Experimentally, unstrained MnPt (P4/mmm) has a volume of 14.66 Å³/atom (diffraction). Calculations on MnPt (space group #123) (+1% biaxial strain in the (110) plane) with optB88-vdW (remark: not the ground state) yield a volume of 15.2 Å³/atom.